Formula & Symmetry & System & Method & Remark & Result & experimental value \\
\hline
WNi$_{7}$ & P-6m2, No. 187 & -3% uniaxial strain parallel to [1-100] & PBEsol+DMFT & - & largest screened d-shell local moment in the paramagnetic phase 0.283 Bohr magnetons; largest equal-time local magnetic moment of any d shell 1.044 Bohr magnetons; effective mass enhancement 1.621 & - \\
LaLuAsBi & R3m & +3% biaxial strain in the (0001) plane, other dimensions held & r²SCAN & - & DOS within ~0.2 eV of E$_{F}$ 0.096 states/eV per atom; E$_{strained}$ − E$_{unstrained}$ 21.98 meV per atom; average in-plane normal stress (+ tensile, − compressive) 3.878 GPa & - \\
C2H7N3O2 & P-1 & -2.4% biaxial strain in the (010) plane & r2SCAN+D3(BJ) & - & average volume per atom 7.5 Å³/atom & unstrained C2H7N3O2 (P-1): volume = 7.98 Å³/atom (293 K, diffraction) \\
W$_{2}$S$_{2}$TeSe & Imm2, No. 44 & - & PET-MAD-S 1.6 (machine-learned potential) & - & E$_{form}$ -0.57 eV per atom & - \\
NaLi$_{2}$LaBi$_{2}$ & P-3m1, No. 164 & - & r²SCAN & - & bulk modulus 37 GPa & - \\
Sc3Se2S2 & C2/m & +1% uniaxial strain along [010] & PET-OMat-S (machine-learned potential) & - & E$_{strained}$ − E$_{unstrained}$ 0.596 meV per atom; applied uniaxial stress (σ > 0 for tension) 0.869 GPa & - \\
CdVF6 & Fm-3m & spins ferromagnetic & r²SCAN & - & maximum site-projected spin moment 0.991 Bohr magnetons & - \\
V$_{5}$W$_{2}$Cr & I4/mmm, No. 139 & - & SevenNet-0 (machine-learned potential) & - & lowest q = 0 optical phonon frequency ν$_{opt}$ (minus sign if imaginary) 87.09 cm⁻¹ & - \\
GeTeF$_{6}$ & R-3, No. 148 & under 5 GPa pressure & r²SCAN & - & hole effective mass m$_{h}$* harmonically averaged over directions 0.474 m_0 & - \\
Fe2Pd7 & Fmmm & no spin & GGA-PBEsol & - & unit-cell parameter a 3.737 Å; unit-cell parameter b 11.42 Å; cell length c 11.49 Å; ρ$_{calc}$ 11.60 g cm⁻³; mean nearest-neighbor separation 2.534 Å & - \\
MnFe$_{5}$PtCo & Amm2, No. 38 & - & MACE-MPA-0 (machine-learned potential) & - & average volume per atom 12.5 Å³/atom & - \\
Mo$_{2}$S$_{2}$SeTe & P3m1, No. 156 & - & r2SCAN+D3(BJ) & - & unit-cell parameter a 3.289 Å; cell length c 12.88 Å; ρ$_{calc}$ 6.369 g cm⁻³; mean nearest-neighbor separation 2.482 Å; shortest Te–neighbor distance in the first coordination shell 2.700 Å; maximum first-shell Te–neighbour separation r$_{max}$ 2.700 Å & - \\
AsCl3 & R-3 & at 6 GPa & rev-vdW-DF2 & without LO-TO splitting & top zone-centre optical mode 337 cm⁻¹ & - \\
SnPt$_{4}$S$_{3}$Se$_{7}$ & P3m1, No. 156 & - & rev-vdW-DF2 & - & E$_{form}$ -0.38 eV per atom & - \\
CaRh$_{5}$ & P6/mmm, No. 191 & - & SCAN & doubtful: it includes the strain energy of another functional's geometry & E$_{form}$ -0.08 eV per atom & - \\
ZrPd$_{5}$Ga & P4/mmm, No. 123 & -1% uniaxial strain parallel to [001] & HISS & - & average volume per atom 15.9 Å³/atom & - \\
Hf$_{3}$Te$_{2}$Se & C2/m, No. 12 & keeping the Ti$_{3}$Te$_{2}$Se lattice & r2SCAN+D3(BJ) & - & DOS within ~0.4 eV of E$_{F}$ 0.504 states/eV per atom & - \\
LaCN$_{2}$F & Cmcm, No. 63 & - & MS1 & - & calculated energy gap 3.08 eV & - \\
Ti$_{2}$HfVN$_{4}$ & R3m, No. 160 & - & r²SCAN & - & DOS within ~0.2 eV of E$_{F}$ 0.466 states/eV per atom & - \\
InAlO$_{3}$ & R3c, No. 161 & (0001) biaxial strain, ε = -1.5% & evGW@r2SCAN & - & calculated smallest direct gap 5.116 eV & - \\
h-TiAl$_{2}$ & - & - & r²SCAN & - & DOS within ~0.2 eV of E$_{F}$ 0.403 states/eV per atom & - \\
Ir$_{4}$Cu$_{3}$Al & I4/mmm, No. 139 & - & DFT-LDA & - & DOS within ~0.2 eV of E$_{F}$ 1.363 states/eV per atom & - \\
Co$_{2}$NiAg$_{3}$ & P3m1, No. 156 & (0001) biaxial strain, ε = +1% & EAM (force field) & - & average volume per atom 14.5 Å³/atom & - \\
ZnBi$_{2}$ & P6/mmm, No. 191 & - & SevenNet-0 (machine-learned potential) & doubtful: it relaxed to a cell whose proportions differ from the given one's by over 8% & lowest q = 0 optical phonon frequency ν$_{opt}$ (minus sign if imaginary) -40.77 cm⁻¹ & - \\
Cs2SeS2 & Cmc21 & -2% uniaxial strain along [001] & HSE & - & m$_{e}$* 0.62 m_0 & - \\
Ca$_{2}$CdH$_{6}$ & I4/mmm, No. 139 & - & WC & - & calculated energy gap 0.00 eV & - \\
CdHgZn4O6 & P3m1 & - & HSE & - & calculated energy gap 0.39 eV & - \\
SrCaIrAuIn$_{4}$ & P1, No. 1 & (001) biaxial strain, ε = +1% & r²SCAN & - & average volume per atom 24.2 Å³/atom & - \\
GdGaO$_{3}$ (gadolinium orthogallate) & Pm-3m, No. 221 & keeping the LaGaO$_{3}$ lattice & HSE06+BSE & doubtful & binding energy E$_{b}$ of the lowest-energy direct exciton 0.740 eV; optical gap (lowest bright exciton) 3.501 eV; strong optical absorption onset E$_{onset}$ at 10 μm⁻¹ 3.462 eV; reflectance (589 nm) 13.94 %; n at 589 nm 2.192 & - \\
Fe$_{5}$Sn$_{2}$Ge & I4/mmm, No. 139 & - & GGA-PBEsol & - & DOS within ~0.2 eV of E$_{F}$ 0.688 states/eV per atom; spin polarization near E$_{F}$ 52.81 %; maximum site-projected spin moment 2.619 Bohr magnetons & - \\
C$_{11}$H$_{8}$BrN$_{3}$O & P-1, No. 2 & - & MN15-L & - & calculated smallest direct gap 2.709 eV & - \\
VMo$_{3}$S$_{7}$Se & P3m1, No. 156 & - & SOGGA & - & net magnetization 0.06 μB per atom & - \\